Compound	Space group	System	Theory	Remark	Result	expt.
CuFeO₂	No. 12	-	DFT-PBEsol	-	density of states within about 0.4 eV of the Fermi energy 0.667 states/eV per atom; maximum local spin moment 3.469 Bohr magnetons	ordered moment = 4.17 μB (for Fe, 4 K, neutron powder diffraction)
KMgAsO₄	No. 82	-	SevenNet-0 (machine-learned potential)	-	ΔE_f -1.97 eV/atom	-
Li₂CaMgF₆	No. 146	-	DFT-PBEsol	-	bulk elastic modulus 56 GPa	-
Co₇Al	No. 225	-0.8% biaxial strain in the (001) plane	DFT (LDA)	-	density of states within about 0.2 eV of the Fermi energy 1.473 states/eV per atom; spin polarisation near the Fermi level -56.25 %; maximum local spin moment 1.372 Bohr magnetons	-
Y₄SnSbS₂	No. 10	-	DFT (r2SCAN)	-	volume per atom 25.6 Å3/atom	-
COS	No. 160	-	DFT (LDA)	-	ΔE_f -0.52 eV/atom	-
Li₃NbS₂Se₂	No. 35	+1.6% biaxial strain in the (100) plane	hybrid DFT (HSE06)	-	volume per atom 30.1 Å3/atom	-
SrIrGaO₆	No. 149	-	DFT (r2SCAN)	doubtful: the average over energy may be far from the value at the Fermi level itself, and can even change the other way	density of states within about 0.2 eV of the Fermi energy 0.702 states/eV per atom	-
HfCoGa₂	No. 63	-	PBEsol+DMFT	-	long-time d-shell moment in the paramagnet (maximum over sites) 0.131 Bohr magnetons; highest instantaneous on-site magnetic moment of the d electrons 1.396 Bohr magnetons; mass enhancement factor 1.204	-
AgIrS₂	No. 164	-	MACE-MPA-0+D3(BJ) (machine-learned potential)	-	elastic stiffness constant C11 177.2 GPa; elastic stiffness constant C12 88.37 GPa; elastic stiffness constant C13 77.33 GPa; elastic stiffness constant C33 108.7 GPa; elastic stiffness constant C44 -15.15 GPa	-
TiSnPtS₆	No. 146	+2% biaxial strain in the (0001) plane	r²SCAN+D3(BJ)	doubtful: the cells may differ in a second way, such as a distortion that only some of them made, so their differences needn't come from the stated change	reciprocal of the direction-averaged inverse hole effective mass 0.879 m0; ΔE vs. the undeformed cell 7.644 meV/atom; average in-plane normal stress (+ tensile, − compressive) 2.840 GPa	-
W2MoGa2	P4/mbm	-	PET-OMAD-S (machine-learned potential)	-	lowest optical-branch frequency at the BZ center (negative for an imaginary mode) 37.08 1/cm	-
Ti₂Mo₂AgCu₃	No. 99	-	SG4	-	density of states within about 0.2 eV of the Fermi energy 1.019 states/eV per atom	-
FeRhCu	P4/nmm	on the lattice of FeRhPd	DFT-PBEsol	-	density of states within about 0.2 eV of the Fermi energy 1.132 states/eV per atom; spin polarisation near the Fermi level -17.37 %; maximum local spin moment 2.725 Bohr magnetons; MAE per atom (> 0 for easy axis) 0.021 meV/atom; K_u 0.248 MJ/m³; μ_orb of the most magnetic element 0.073 Bohr magnetons	-
KSbF₆	No. 148	-	SevenNet-l3i5 (machine-learned potential)	-	bulk elastic modulus 14 GPa	-
MgVBr₆	No. 148	+3% biaxial strain in the (0001) plane, other dimensions held	HSEsol	doubtful: the run may have ended in a false, metastable or unconverged electronic or spin state	maximum local spin moment 1.659 Bohr magnetons	-